Simulation summary

With r2SCAN+U, we obtain for Ni5Cr2O8 in Immm a V/N of 9.6 Å³/atom.
With r²SCAN, we obtain for MgMnSe2 in P-4m2 a V/N of 25.6 Å³/atom.
Calculations on ScCl3 in P63/m with r2SCAN+D4 yield a V/N of 27.0 Å³/atom. In the lab, ScCl3 (R-3) shows a volume of 26.11 Å³/atom (293 K, diffraction).
Calculations on P3N3Br6 in R3m with r2SCAN+D4 yield a V/N of 29.6 Å³/atom. In the lab, P3N3Br6 (Pnma) shows a volume of 26.63 Å³/atom (diffraction).
Calculations on cubic perovskite KVF3 with PBE yield a V/N of 14.5 Å³/atom. As measured, KVF3 (Pm-3m) has a volume of 14.10 Å³/atom (diffraction).
Calculations on FeCoRuGe in F-43m with PBE yield a V/N of 12.7 Å³/atom.
Calculations on ullmannite-type BiIrTe with PBE yield a V/N of 24.1 Å³/atom.
With PBE, we obtain for TmPt2Sn in Fm-3m a V/N of 19.4 Å³/atom.
Calculations on Cs3NaMo2O8 in P-3m1 with HSE06 yield a V/N of 21.1 Å³/atom.
Calculations on K2NiF4-type Ba2ZrO4 with r²SCAN yield a V/N of 16.9 Å³/atom. In the lab, Ba2ZrO4 (I4/mmm) shows a volume of 17.16 Å³/atom (diffraction).
With r2SCAN+U, we obtain for TlCoCl4 in P1 a V/N of 28.3 Å³/atom.
With HSE06, we obtain for LuBiCl6 in P312 a V/N of 36.3 Å³/atom.
Calculations on Hf6CoBi2 in P-62m with r²SCAN yield a V/N of 21.2 Å³/atom.
With r2SCAN+rVV10, we obtain for Li2BaAg2 in P4/nmm a V/N of 27.4 Å³/atom.
With r2SCAN+rVV10, we obtain for K2AgVCl6 in C2/m a V/N of 25.4 Å³/atom.
With r²SCAN, we obtain for AcCdInO4 in Pnma a V/N of 14.4 Å³/atom.
Calculations on Li7Zn5Sc3S13 in P3m1 with r²SCAN yield a V/N of 18.0 Å³/atom.
With r²SCAN, we obtain for KOsO4 in I-4 a V/N of 16.9 Å³/atom.
Calculations on ordered Rb1.5Na0.5Se in Ibam with r2SCAN+rVV10 yield a V/N of 35.7 Å³/atom.
Calculations on Ag2S in Cmcm with r2SCAN+rVV10 yield a V/N of 19.4 Å³/atom. Experiment gives Ag2S (P21/c) a volume of 18.90 Å³/atom (diffraction).
With PBE, we obtain for CuSnF6 in P-1 a V/N of 14.7 Å³/atom. In experiments on CuSnF6 (P-1), the volume is 13.44 Å³/atom (diffraction).
With r2SCAN+rVV10, we obtain for AgBa2NbO6 in I4/m a V/N of 14.3 Å³/atom.
Calculations on Ca5Mg4In in P4/mmm with r²SCAN yield a V/N of 30.6 Å³/atom.
With r²SCAN, we obtain for Ca2VSbO6 in P21 (spin-paired calculation) a V/N of 14.8 Å³/atom.